First-principles data

According to vdW-DF-cx, tetragonal CaRuO4 in I41/a (biaxial ε∥ = +0.5%, (001) plane) has a largest local spin magnetic moment μ_spin of 0.928 Bohr magnetons.
At the HSE level, tetragonal EuCuSF in P4/nmm shows a largest local spin magnetic moment μ_spin of 6.855 Bohr magnetons.
Measurements on unstrained MnCr2S4 (Fd-3m) find an ordered moment of 4.7 μB (for Mn, at 4.2 K, by neutron diffraction). According to r²SCAN, triclinic MnCr2S4 in P-1 (at the lattice parameters of MnCr2Se4) (remark: doubtful) has a largest local spin magnetic moment μ_spin of 4.529 Bohr magnetons.
At the r2SCAN+rVV10 level, tetragonal Sr2MnSnO6 in I4/m (biaxial ε∥ = +2.4%, (001) plane) shows a largest local spin magnetic moment μ_spin of 2.615 Bohr magnetons, an elastic strain energy of 13.56 meV/atom and a half-trace of the in-plane stress tensor (compression negative) of 7.324 GPa.
At the HSE level, MgCrF6 in R-3 shows a largest local spin magnetic moment μ_spin of 1.730 Bohr magnetons.
According to HSE, rhombohedral LiRuF6 in R-3 has a largest local spin magnetic moment μ_spin of 1.891 Bohr magnetons.
In experiments on MnS (α, Fm-3m), the ordered moment is 5 μB (for Mn, 4.2 K). At the LAK level, MnS in I-4m2 shows a largest local spin magnetic moment μ_spin of 4.348 Bohr magnetons.
In the lab, CoAs2O6 (P-31m) shows an ordered moment of 2.66 μB (for Co, low-temperature neutron powder diffraction). According to GGA-PBEsol, CoAs2O6 in P-31m (remark: not the ground state) has a largest local spin magnetic moment μ_spin of 2.591 Bohr magnetons.
According to TASK, trigonal VInPF6 in P3 has a largest local spin magnetic moment μ_spin of 2.771 Bohr magnetons.
At the PBEsol+SOC level, triclinic FrRuCl2F4 in P-1 (remark: not the ground state) shows a largest local spin magnetic moment μ_spin of 1.974 Bohr magnetons and a maximum absolute m_orb over all atomic sites of 0.019 Bohr magnetons.
At the r2SCAN+rVV10 level, CuNiO2 in C2/m (+0.5% biaxial strain in the (001) plane) (remark: doubtful) shows a largest local spin magnetic moment μ_spin of 1.553 Bohr magnetons, an elastic strain energy of 0.434 meV/atom and a half-trace of the in-plane stress tensor (compression negative) of 1.483 GPa.
Experiment gives CoC2N2S2 (C2/m) an ordered moment of 3.02 μB (for Co, 1.5 K, neutron powder diffraction). According to rVV10, CoC2N2S2 in C2/m has a largest local spin magnetic moment μ_spin of 0.787 Bohr magnetons.